1. lithium gallium sulfide (space group R3m, No. 160): DFT-PBE volume per atom 18.3 Å3/atom; vs experimental value: LiGaS2 (Pna21): volume = 19.90 Å³/atom (diffraction)
2. orthorhombic germanium monosulfide: DFT (LDA) volume per atom 19.1 Å3/atom; vs experimental value: volume = 20.54 Å³/atom (diffraction)
3. Ni1 Pt1 (space group R-3m, No. 166): MACE-MPA-0 (machine-learned potential) volume per atom 13.6 Å3/atom
4. ordered BaHf<sub>0.75</sub>Zr<sub>0.25</sub>S<sub>3</sub> (space group P-1, No. 2), -1% strain applied along the [001] axis: DFT (r2SCAN) volume per atom 24.6 Å3/atom
5. Ag2 In1 O5 Ta1 (space group P4mm, No. 99): DFT (r2SCAN) volume per atom 14.4 Å3/atom
6. B2 RhAl (space group Pm-3m), at 2.5 GPa: DFT (r2SCAN) volume per atom 13.2 Å3/atom
7. nickel monosilicide (space group F-43m, No. 216): PET-OMat-S (machine-learned potential) volume per atom 17.0 Å3/atom; vs experimental value: NiSi (Pnma): volume = 12.10 Å³/atom (diffraction)
8. Ga6 W1 Zr1 (space group C2/m, No. 12), -2% isotropic strain within the (010) plane: DFT-PBE volume per atom 16.1 Å3/atom
9. Au1 In1 Te2 (space group R-3m, No. 166): SevenNet-l3i5 (machine-learned potential) volume per atom 27.5 Å3/atom
10. Cd1 Cs1 Se3 Y1 (space group Cmcm, No. 63): MACE-MPA-0+D3(BJ) (machine-learned potential) volume per atom 30.8 Å3/atom; vs experimental value: volume = 30.91 Å³/atom (153 K, diffraction)
11. ordered Li<sub>3</sub>OCl<sub>0.5</sub>Br<sub>0.5</sub> (space group P4/mmm, No. 123): PBE+D3(BJ) volume per atom 11.5 Å3/atom
12. Fe1 Mn2 Ni1 (space group P4/mmm, No. 123), -1.5% isotropic strain within the (100) plane: DFT-PBEsol volume per atom 11.1 Å3/atom
13. Al2 B3 N5 (space group C2, No. 5): DFT-PBEsol volume per atom 7.5 Å3/atom
14. bismuth trioxide (space group Fd-3m, No. 227): DFT (LDA) volume per atom 17.0 Å3/atom; vs experimental value: Bi2O3 (P-421c): volume = 16.91 Å³/atom (diffraction)
15. Ni1 Si1 Ta1 (space group F-43m, No. 216): DFT-PBEsol volume per atom 14.7 Å3/atom
16. Ag5 Ca1 (space group P6/mmm, No. 191): AM05 volume per atom 20.5 Å3/atom